Calculated properties

Formula  Symmetry  System  Theory  Remark  Result  measured
Cd<sub>3</sub>In<sub>2</sub>GeO<sub>8</sub>  Cm  -  MACE-MPA-0 (machine-learned potential)  without LO-TO splitting  ω<sub>max</sub>(Γ) 677 1/cm  -
Fe<sub>2</sub>AgF<sub>6</sub>  P4<sub>2</sub>nm  -  PBE+U  -  net magnetic moment μ 0.11 μB/atom  -
GeSi<sub>3</sub>C<sub>3</sub>Sn  P3m1  -  DFT (PBE)  -  lattice parameter along the a axis 3.385 angstrom; c-axis length 11.51 angstrom; mass density 4.529 g/cm^3; ⟨d<sub>NN</sub>⟩ 2.003 angstrom  -
W<sub>2</sub>SeTe<sub>3</sub>  C2/m  -  MACE-MPA-0 (machine-learned potential)  doubtful: it includes the strain energy of another functional's geometry  E<sub>form</sub> -0.21 eV atom⁻¹  -
Se  P2<sub>1</sub>/c  (001) in-plane biaxial strain of -1%  r2SCAN+D3(BJ)  -  longest Se bond length in the first coordination shell 2.359 angstrom  -
β-tridymite SiO<sub>2</sub>  -  -  DFT (PBEsol)  -  V/N 17.1 Å³/atom  volume = 15.23 Å³/atom (diffraction)
La<sub>7</sub>Co<sub>3</sub>  P6<sub>3</sub>mc  -  optB86b-vdW  -  calculated band gap 0.00 eV  -
Fe<sub>6</sub>Co  C2/m  +1.6% biaxial strain in (001), no Poisson relaxation  DFT (PBE)  -  ⟨d<sub>NN</sub>⟩ 2.466 angstrom; shortest Fe–neighbor distance in the first coordination shell 2.466 angstrom; longest Fe bond length in the first coordination shell 2.516 angstrom  -